Calculated properties

When a sheet of GeSb2Se2Te2 in R3m (2 layers) is calculated with PW91 (remark: doubtful), the ionization energy is 5.64 eV. When a 2D sheet of HfSeTe in #164 (thickness 1 layer) is calculated with PBE (remark: doubtful), the work function φ is 4.78 eV. When neutral $\mathrm{Mo_{W}}$ in WMoSe$_2$Te$_2$ in #187 (24 atoms per supercell, pure elements as reference) is calculated with SevenNet-l3i5 (machine-learned potential) (remark: doubtful: it includes the strain energy of another functional's geometry), the defect formation enthalpy ΔH$_f$ is -0.38 eV. We ran rSCAN on a 2D sheet of Hf$_2$TiS$_6$ in #12 (2 ML) and found that its electron affinity (EA) is 5.71 eV. We ran HSE06 on SnGe$_2$O$_6$ (001) in #15 (10.6-Å-thick slab) and found that its computed lowest direct bandgap is 2.875 eV. When NiAuCu$_2$In$_2$ in #156 is calculated with r²SCAN, the N(E) within ~0.2 eV of E$_F$ is 0.279 states/eV per atom. When a film, in (110) orientation, of SrTe (about 9 Å thick, with barium in place of the outermost strontium) is calculated with PBEsol, the computed lowest direct bandgap is 1.625 eV. We ran AM05 on neutral $\mathrm{C_{i}}$ in SnSiC$_2$ in #156 (36 atoms per supercell, pure elements as reference) (remark: doubtful: it includes the strain energy of another functional's geometry) and found that its defect formation enthalpy ΔH$_f$ is 3.73 eV. When a 2D sheet of CrSiTe$_3$ in #148 (2 ML) is calculated with HSEsol (remark: doubtful: the step to a band edge, which was taken from another method's bands, may not hold here), the electron affinity (EA) is 4.48 eV. When Si substituting for As (4-fold site) in FeNiAs4 in R-3m (1 in 16) is calculated with MS2, the N(E) within ~0.4 eV of E$_F$ is 0.458 states/eV per atom. We ran RPBE on the (100) surface of PdNiGe in P4/nmm (5.5 Å film) and found that its work function φ is 4.25 eV. When Ge$_2$Sc$_2$S$_5$ in #164 is calculated with AM05, the computed energy band gap is 0.88 eV. We ran PBEsol on W$_2$Co$_2$CSe (100) in #31 (5.7-Å-thick slab) and found that its mean NN distance is 2.037 angstrom, its vertical distance between the film's topmost and bottommost nuclei is 4.768 angstrom and its minimum distance between any two atoms is 1.798 angstrom. When a film, in (110) orientation, of AuInSn$_2$ (thickness ≈ 7 Å, indices referred to the ordered cell) is calculated with PBE, the work function φ is 4.11 eV. We ran LDA on ZrTi3Si4 in Pm and found that its N(E) within ~0.4 eV of E$_F$ is 0.413 states/eV per atom. We ran PBE on a neutral Ni-on-Mn antisite in Li2MnNiO4 in I-4m2 (32-atom cell) (remark: doubtful) and found that its total magnetic moment per cell is 11.83 Bohr magnetons. Experiment gives the (111) surface of CaF2 (Fm-3m) a surface energy of 0.45 J/m² (fluorite, single crystal, (111) face, cleavage). We ran WC on CaF$_2$ (111) in #225 (9.6-Å-thick slab) (remark: doubtful: it includes the strain energy of another functional's geometry) and found that its specific surface energy is 0.44 J m-2. When a sheet of SnPtS4 in C2/m (1 layer) is calculated with PET-MAD-S 1.6+D3(BJ) (machine-learned potential), the cleavage energy is 0.37 J m-2. We ran LDA on a sheet of WMoTe4 in Pmma (3 layers) and found that its electron affinity (EA) is 4.12 eV. In the lab, TiAl2 (Cmmm) shows a volume of 16.09 Å³/atom (diffraction). We ran PBEsol on ZrGa2-type TiAl$_2$ and found that its volume per atom is 15.6 Å3/atom. We ran r2SCAN+D3(BJ) on neutral $\mathrm{v_{Ga}}$ (site 2 of 8) in Ga$_8$TeSe$_7$ in #156 (48 atoms per supercell) (remark: doubtful) and found that its total magnetic moment per cell is 0.371 Bohr magnetons and its maximum site-projected spin moment is 0.023 Bohr magnetons. When CsPbCl$_2$F in #65 is calculated with PET-MAD-S 1.6 (machine-learned potential) (remark: doubtful: the cell and its end members may not have kept one structure), the ΔH$_{mix}$ relative to CsPbF$_3$ (Amm2) and CsPbCl$_3$ (Amm2) is 10.91 meV per atom. When RuIr$_5$ (010) in #12 (8.1-Å-thick slab) is calculated with r²SCAN (remark: doubtful: it includes the strain energy of another functional's geometry), the specific surface energy is 3.16 J m-2. When neutral $\mathrm{v_{Ni}}$ in B20 NiSi in #198 (32-atom cell, Si-rich growth conditions) is calculated with PBEsol, the defect formation enthalpy ΔH$_f$ is 0.17 eV. We ran optB88-vdW on La$_3$Sc (100) in #44 (5.4-Å-thick slab) and found that its computed energy band gap is 0.00 eV. When $\mathrm{Hg_{Li}}$ (2-fold site) in Li$_3$As in #191 (on 1 of 24 sublattice sites) is calculated with r²SCAN, the computed HOMO-LUMO energy gap ΔE$_{HL}$ is 0.000 eV. We ran optB88-vdW on neutral $\mathrm{v_{C}}$ in TaNb$_2$CN$_2$ in #71 (30 atoms per supercell, pure elements as reference) (remark: doubtful: it includes the strain energy of another functional's geometry) and found that its defect formation enthalpy ΔH$_f$ is 0.38 eV. We ran PBEsol0 on AuYS$_2$ (11-20) in #156 (11.0-Å-thick slab) and found that its ionization energy is 4.91 eV. We ran PBE on neutral $\mathrm{v_{Ge}}$ (site 1 of 2) in SnGe$_2$Si$_3$N$_8$ in #6 (28 atoms per supercell, pure elements as reference) and found that its defect formation enthalpy ΔH$_f$ is 8.16 eV. When a neutral As interstitial in Ga2NAs in P3m1 (32-atom cell, from the pure elements) is calculated with PBEsol (remark: doubtful: it includes the strain energy of another functional's geometry), the defect formation enthalpy ΔH$_f$ is 2.17 eV. As measured, InN (P63mc) has a volume of 15.39 Å³/atom (diffraction). When rock-salt InN in Fm-3m is calculated with PBEsol, the volume per atom is 12.6 Å3/atom. When SiSn (0001) in #166 (hydrogen-terminated film, 6.9 Å thick) is calculated with LDA, the ionization energy is 4.80 eV.